Fe in Fm-3m by revPBE (remark: doubtful) → volume 10.4 Å³/atom; vs measured: Fe (Im-3m): volume 11.77 Å³/atom (300 K, diffraction)